First-principles data

| compound | space group | system | method | remark | result | experiment |
|---|---|---|---|---|---|---|
| tetragonal V9Ru2Ni2Ge | I4/mcm | - | DFT-PBE | - | largest on-site spin moment 0.000 Bohr magnetons | - |
| MgY4ScIr2 | R-3m | - | PET-OMat-S (machine-learned potential) | - | mean atomic volume 22.7 Å3/atom | - |
| tetragonal Sr3HfTi2O9 | P4/mmm | biaxially strained by +1% in the (100) plane | DFT-HSE06 | - | calculated direct gap E_g,dir 3.492 eV | - |
| CdZnSSe | P3m1 | - | DFT-HSE06 | - | calculated direct gap E_g,dir 1.735 eV | Cd0.5Zn0.5S0.5Se0.5 (wurtzite, P63mc): band gap = 2.45 eV (film, 300 K, optical transmission) |
| tetragonal Pb2ZrHfO6 | P4/mmm | lattice parameters set to Pb2ZrTiO6 values | B3LYP | - | calculated direct gap E_g,dir 3.995 eV | - |
| trigonal RhCo6Ni5 | P3m1 | +1.6% uniaxial deformation along [0001] | DFT-PBE | - | mean atomic volume 11.4 Å3/atom | - |
| Sr2ZrNbO6 | P4/mmm | at 6 GPa | DFT (LDA) | - | DOS near E_F (about ±0.2 eV) 0.197 states/eV per atom | - |
| trigonal PbAl2TiO6 | P-3m1 | lattice parameters set to PbAl2SiO6 values | MS2 | doubtful | DOS near E_F (about ±0.2 eV) 0.189 states/eV per atom | - |